Ga3In2Bi5 (space group I-4m2) by optB88-vdW => calculated electronic band gap 0.00 eV
Cd₂Mn₅Te₇ (space group R3m, No. 160) by r2SCAN (remark: not the ground state) => calculated electronic band gap 0.95 eV
Sr₂Pd₂Ag (space group Immm, No. 71), applied [010]–[100] shear of +2.25% by HSE06 => calculated electronic band gap 0.00 eV
AlPbO₃ (space group P3̄1m, No. 162), +1% uniaxial deformation along [112̄0], cell otherwise fixed by HSE12 => calculated electronic band gap 1.73 eV
BaSrCdTeO₆ (space group Cm, No. 8) by HSE06 => calculated electronic band gap 3.28 eV
KAuS (space group Cmcm, No. 63) by PBEsol => calculated electronic band gap 1.93 eV
LaBrI₂ (space group Cmcm, No. 63), +1.5% (010) biaxial strain by LDA => calculated electronic band gap 2.34 eV
CsBr₃ (caesium tribromide) (space group P1̄, No. 2) by r2SCAN => calculated electronic band gap 2.12 eV
ScRhCuAl (space group F4̄3m, No. 216) by LAK => calculated electronic band gap 0.00 eV
cubic gallium(III) nitride by HSE06 => calculated electronic band gap 3.00 eV; vs observed: band gap = 3.3 eV (zincblende, low temperature)
Fe₂Al₃Ga (space group C2, No. 5), +0.5% (001) biaxial strain by MN15 => calculated electronic band gap 2.04 eV
AgSO₄ (silver(II) sulphate) (space group P1̄, No. 2), -3% (010) biaxial strain by HSE06 (remark: doubtful) => calculated electronic band gap 1.34 eV
InAl₃AsSb₃ (space group Cm, No. 8), at 3 gigapascals by HSE06 => calculated electronic band gap 1.10 eV
MgHgS2 (space group R-3m) by evGW0@PBEsol => calculated electronic band gap 2.98 eV
V₂Zn₂C (space group R3̄m, No. 166) by HSE06 => calculated electronic band gap 0.00 eV
LuNa₂GaS₄ (space group I4̄, No. 82), using the LuAg₂GaS₄ cell parameters by PBEsol => calculated electronic band gap 2.86 eV
CdZnSi₂SbP₃ (space group P1, No. 1), at 8 gigapascals by RS-DDH => calculated electronic band gap 1.35 eV
Na₂SnTeO₆ (space group R3, No. 146), [0001] axis strained uniaxially by +2% by LDA => calculated electronic band gap 2.59 eV
Ca₃NF₃ (space group P2₁/m, No. 11) by r2SCAN => calculated electronic band gap 2.63 eV
LiAlO₂ (lithium metaaluminate) (space group R3̄m, No. 166) by DD-RSH-CAM => calculated electronic band gap 7.65 eV
InGa₂Se₂ (space group R3m, No. 160) by HSE06 => calculated electronic band gap 0.00 eV
Al₄N₃Sb (space group Pmm2, No. 25), using the Al₄N₃As cell parameters by SCAN => calculated electronic band gap 0.00 eV
CuYGe (space group P6₃mc, No. 186) by PBEsol => calculated electronic band gap 0.00 eV
TeP₂O₆F₂ (space group P3̄, No. 147), -0.5% (0001) biaxial strain by HSE06+D3 => calculated electronic band gap 5.18 eV
Fr₂MoCuI₆ (space group Fm3̄m, No. 225), at 1.5 gigapascals by r2SCAN (remark: not the ground state) => calculated electronic band gap 0.64 eV
Mg₂SSe (space group R3̄m, No. 166), at 2.5 gigapascals by HSE06 => calculated electronic band gap 2.94 eV
AgSbTe (space group C2/m, No. 12) by LDA => calculated electronic band gap 0.00 eV
CoRuPd₄Al₆ (space group I4/mmm, No. 139) by HSE06 => calculated electronic band gap 0.00 eV
Pb2Hg2ZnS5 (space group I-4m2) by PBEsol => calculated electronic band gap 0.74 eV
LaMgAsO (space group P4/nmm, No. 129) by rMGGAC => calculated electronic band gap 2.04 eV
Zr2CS MAX phase (space group P63/mmc), +3% biaxial strain in the (10-10) plane, other dimensions held by HSE03 => calculated electronic band gap 0.00 eV; vs observed: unstrained Zr2CS (211 MAX phase, hexagonal, P63/mmc): band gap = 0 eV (metallic, no gap)
Mg₂ZnO₃ (space group Immm, No. 71) by HSE06 => calculated electronic band gap 4.73 eV